At the r2SCAN level, Sn3CoSr5O12 in Cm shows a largest spin moment on one atom of 2.520 μB.

At the r2SCAN level, hexagonal FeYO3 in P6_3/mmc (+4.5% biaxial strain in the (0001) plane, other dimensions held) (remark: not the ground state) shows a largest spin moment on one atom of 4.116 μB, an energy relative to the unstrained cell of 52.10 meV/atom and a mean in-plane stress, positive in tension of 13.46 GPa.

At the LDA level, Ag3IrN in Pm-3m (remark: doubtful) shows a largest spin moment on one atom of 0.000 μB.

At the PBE level, Ga2In3Co10Si in Pm shows a largest spin moment on one atom of 1.700 μB.

According to PBEsol, HfTiV2O8 in Cm (+2.4% biaxial strain in the (010) plane) has a largest spin moment on one atom of 0.798 μB, an energy relative to the unstrained cell of 11.27 meV/atom and a mean in-plane stress, positive in tension of 6.238 GPa.

At the PBEsol level, layered perovskite NiK2F4 (+3.38% shear strain between [100] and [001]) shows a largest spin moment on one atom of 1.537 μB, an energy relative to the unstrained cell of 0.919 meV/atom and a shear stress of 0.593 GPa. In experiments on unstrained NiK2F4 (NiK2F4 type, I4/mmm), the ordered moment is 2 μB (for Ni).

At the PBE+U level, VNbSr2O7 in Cmc2_1 shows a largest spin moment on one atom of 0.000 μB.

At the PBEsol level, Ga4FeMnO8 in F-43m (-3.6% uniaxial strain along [110]) (remark: not the ground state) shows a largest spin moment on one atom of 4.357 μB, an energy relative to the unstrained cell of 8.703 meV/atom and a uniaxial stress, positive in tension of -7.201 GPa.

According to r2SCAN, MnBaSb2 in I4/mmm has a largest spin moment on one atom of 4.191 μB. When it is measured, the ordered moment is 3.95 μB (for Mn, at 4 K, by neutron diffraction, on a single crystal).

At the PBE+U level, Al2Eu5Sb6 in Pbam shows a largest spin moment on one atom of 6.740 μB.

At the r2SCAN level, FeInZn4O7 in P6_3/mmc shows a largest spin moment on one atom of 4.130 μB.

At the PBEsol level, CrH2 in Fm-3m (remark: not the ground state; doubtful) shows a largest spin moment on one atom of 0.475 μB and a Drude plasma energy (mean over directions) of 5.970 eV.

At the HSE06 level, a free-standing 2D crystal of MnI2 (+2% uniaxial strain along a shortest lattice vector) shows a largest spin moment on one atom of 4.515 μB.

At the PBE level, Ca2TiRuO6 in I4/m (remark: doubtful) shows a largest spin moment on one atom of 1.063 μB.

According to LDA+U, beta-MnO2 in P4_2/mnm (-1.5% biaxial strain in the (001) plane, other dimensions held) has a largest spin moment on one atom of 2.442 μB. In the lab, unstrained MnO2 (rutile, P42/mnm) shows an ordered moment of 2.34 μB (for Mn, neutron scattering).

At the PBE level, a sheet of CoCl2 (+4% uniaxial strain along a shortest lattice vector, other dimensions held) shows a largest spin moment on one atom of 2.471 μB, an energy relative to the unstrained cell of 5.220 meV/atom and a uniaxial stress, positive in tension of 1.315 N/m.

According to PBE+U, Cr3MnCa2O9 in P2_1/m has a largest spin moment on one atom of 4.120 μB.

According to PBEsol, BiLa2FeO6 in R-3 (-0.8% uniaxial strain along [1-100]) has a largest spin moment on one atom of 3.742 μB, an energy relative to the unstrained cell of 0.421 meV/atom and a uniaxial stress, positive in tension of -1.137 GPa.

According to AM05, NiAg3 in Pm-3m (on the lattice of PtAg3) has a largest spin moment on one atom of 0.000 μB.

According to HSE06, AlV4Te8 in F-43m has a largest spin moment on one atom of 2.112 μB.

According to PBE+U, CoFe4Li3O8 in P-1 has a largest spin moment on one atom of 4.270 μB.

According to WC, AlFe2Mn in I4/mmm (+2% biaxial strain in the (100) plane, other dimensions held) has a largest spin moment on one atom of 2.220 μB.

At the LDA level, Fe2BaS4 in P6_322 shows a largest spin moment on one atom of 2.679 μB.

According to LDA, MgCr2O4 in Cmc21 (+1% uniaxial strain along [001]) has a largest spin moment on one atom of 2.620 μB. Experiment gives unstrained MgCr2O4 (phase not stated) an ordered moment of 2.63 μB (for Cr, 4.2 K).